DFT results

intermetallic MnCoAlIn in No. 74 / PBEsol / density of states N(E) averaged over approximately E_F ± 0.4 eV: 0.906 states/eV per atom / spin polarization near the Fermi level: -38.44 % / maximum local spin moment: 2.543 μB
La2Si3N4O3 in P-421m, (100) surface, 11.7 Å film / vdW-DF-cx / conduction band minimum below the vacuum level: 2.03 eV
Ti2TaVGe4Si4 in C222 / MS2 / density of states N(E) averaged over approximately E_F ± 0.4 eV: 0.333 states/eV per atom
AlTaO4 in Pbcn / MACE-MPA-0 (machine-learned potential) / atomic volume: 10.3 Å³ per atom; vs lab value: volume = 10.06 Å³/atom (diffraction)
iridium nickel silicide (Ir2NiSi6) in No. 12, neutral Ni antisite on the Si site (next to 2 Ir, 2 Ni and 6 Si), pure-element reservoirs, 36-atom supercell / PBEsol / formation energy E_f: 1.12 eV
3R-gallium(II) selenide, 2D form, 1-layer slab / PBEsol+D3+SOC / conduction band minimum below the vacuum level: 3.79 eV; vs lab value: GaSe (phase not stated): electron affinity = 3.35 eV
ordered Ge0.5Si2Sn0.5C2 in No. 156, neutral C antisite on the Si site (site 2 of 4), supercell size: 30 atoms / PBE / density of states N(E) averaged over approximately E_F ± 0.4 eV: 0.159 states/eV per atom
WN (tungsten mononitride) in No. 186, (10-10) facet, film 7.5 angstroms in thickness / r²SCAN (remark: doubtful: the cells may differ in a second way, such as a distortion that only some of them made, so their differences needn't come from the stated change) / work function: 4.36 eV; vs lab value: WN (phase not stated): work function = 5 eV
In (indium) in No. 225 / revPBE / calculated electronic band gap: 0.00 eV; vs lab value: In (phase not stated): band gap = 0 eV (a metal, no gap)
Hf4C3N in No. 221 / PBE / density of states N(E) averaged over approximately E_F ± 0.4 eV: 0.173 states/eV per atom
ordered Sn0.5Si0.5O2 in No. 113 / rigid-ion Morse (force field) / atomic volume: 10.1 Å³ per atom
intermetallic TiW4 (1 0 0) surface in No. 12, film 12.9 angstroms in thickness / WC (remark: doubtful: it includes the strain energy of another functional's geometry) / surface energy σ: 3.63 J/m^2